At the DFT (r2SCAN) level, Ti3Pd5 (space group P4/mmm) (+0.8% biaxial strain in the (110) plane) shows a lattice parameter along the a axis of 3.278 angstrom, a unit cell dimension c of 11.54 angstrom, a D_calc of 9.049 g/cc, an average nearest-neighbour interatomic distance of 2.654 angstrom, a shortest Ti–neighbor distance in the first coordination shell of 2.600 angstrom and a longest Ti–X distance (X = first-shell neighbor) of 3.278 angstrom. As measured, unstrained Ti3Pd5 (tetragonal tP8, P4/mmm) has a = 3.263, c = 11.436 Å.
According to rVV10, hexagonal SnSTe (space group P63mc, no. 186) (+2% uniaxial strain parallel to [1-100]) has a lowest zone-center optical phonon frequency (negative if imaginary) of 24.19 cm⁻¹.
At the DFT (LDA) level, tetragonal NiPt2Fe (space group P4/mmm, no. 123) (+1% isotropic strain within the (001) plane) shows a total magnetic moment per atom of 1.12 μ_B/atom.
According to AM05, orthorhombic AlV2 (space group Cmcm, no. 63) (ε_biax = +3% in the (010) plane, all other strains zero) has a mean density of states in a window of roughly ±0.2 eV centred on E_F of 0.992 states/eV per atom.
At the DFT-PBEsol level, hexagonal GaTi6Si (space group P-6m2, no. 187) shows an average volume per atom of 15.4 Å^3/atom.
According to DFT (r2SCAN), tetragonal lithium orthoniobate (space group I4/mmm, no. 139) has a lattice parameter along the a axis of 4.106 angstrom, a unit cell dimension c of 8.455 angstrom, a D_calc of 4.142 g/cc, an average nearest-neighbour interatomic distance of 2.002 angstrom, a shortest O–neighbor distance in the first coordination shell of 1.910 angstrom and a longest O–X distance (X = first-shell neighbor) of 2.317 angstrom.
At the LMBJ level, CaSnO3 (space group Cmcm) (+2% uniaxial strain along [100]) shows a calculated band gap of 4.43 eV. When unstrained CaSnO3 (Pnma) is measured, the band gap is 4.6 eV (powder, diffuse reflectance).
At the DFT (LDA) level, rhombohedral SnAl2MgO6 (space group R3, no. 146) (+1% isotropic strain within the (0001) plane) shows an energy difference ΔE with respect to the unstrained lattice of 2.790 meV per atom and an average in-plane stress (σ_xx + σ_yy)/2 (tensile > 0) of 4.641 GPa.
At the DFT-PBEsol level, LiYPdPb (space group F-43m) shows an elastic tensor component C44 of 60.84 GPa, a Poisson's ratio from the Hill-averaged bulk and shear moduli of 0.276, a polycrystalline longitudinal sound velocity of 4.006 km/s, a polycrystalline shear wave velocity of 2.229 km/s and a Debye temperature from elastic wave velocities of 276.5 K.
According to GFN1-xTB (tight binding), rhombohedral In4As3Sb (space group R3m, no. 160) (-1% isotropic strain within the (0001) plane) has an average volume per atom of 29.4 Å^3/atom.
At the DFT (r2SCAN) level, monoclinic GaAl3O6 (space group Pc, no. 7) (-2% uniaxial strain parallel to [010]) shows an ε(0) of 13.0.
According to DFT (r2SCAN), monoclinic Al2Cu2SeS3 (space group C2, no. 5) has an average volume per atom of 19.1 Å^3/atom.
According to hybrid DFT (HSE06), tetragonal Zn2MnBa2As2O2 (space group I4/mmm, no. 139) (-0.5% isotropic strain within the (001) plane) has an average volume per atom of 19.5 Å^3/atom.
According to DFT-PBEsol, Ca2PN3 (space group Cmc21) has an average volume per atom of 13.6 Å^3/atom.
At the DFT (r2SCAN) level, rhombohedral Al3Sc4N7 (space group R3m, no. 160) (remark: without LO-TO splitting) shows a top zone-centre optical mode of 762 cm⁻¹.
According to SevenNet-l3i5 (machine-learned potential), cubic PbNi2O4 (space group Fd-3m, no. 227) has an average volume per atom of 12.3 Å^3/atom.